First-principles data

AuBiS$_2$ [P3m1], using the AuInS$_2$ cell parameters by HSE → computed band gap 0.00 eV
rock-salt SrTe [Fm-3m] by PBEsol+D3 → computed band gap 1.53 eV; vs experimental value: smallest direct gap = 3.6 eV (optical spectroscopy)
Sr$_2$HfSnO$_6$ [C2/m] by optB88-vdW → computed band gap 3.87 eV
ZrPtSi [P4$_2$/mmc] by DFT-LDA → computed band gap 0.00 eV
HfWO5 [Pm], +2.4% uniaxial strain along [001], other dimensions held by r²SCAN → computed band gap 1.18 eV
Ge$_5$SiP$_6$ [Cm], +2.4% [100] uniaxial strain, lateral dimensions fixed by PBE+D3(BJ) → computed band gap 0.29 eV
Sc$_2$GeSiO$_7$ [Cm] by revPBE → computed band gap 4.59 eV
RbZnCO$_3$F [P-6m2] by HSE06@PBE → computed band gap 2.75 eV
TaWO4 [P-6m2], +0.75% biaxial strain in the (0001) plane by r2SCAN+SOC → computed band gap 0.00 eV
Ge$_3$SnO$_8$ [C2/m] by AM05 → computed band gap 1.26 eV
wurtzite CdTe by GGA-PBE → computed band gap 0.61 eV; vs experimental value: CdTe (P63mc): band gap = 1.47 eV (film, UV-Vis absorption)
CaZnO$_2$ [P3m1] by HSE06@PBE → computed band gap 3.25 eV
MoSe$_2$, sheet, using the MoS$_2$ cell parameters by HSE06@PBE → computed band gap 1.83 eV
NaHg$_2$ [Fd-3m] by GGA-PBEsol → computed band gap 0.00 eV; vs experimental value: NaHg2 (hexagonal, P6/mmm): band gap = 0 eV (a metal, no gap)
Ca$_2$MgZnN$_2$I$_2$ [Cmm2] by HSE06@PBE → computed band gap 1.71 eV
CsRbNaScF$_6$ [P4/nmm] by GGA-PBE → computed band gap 6.93 eV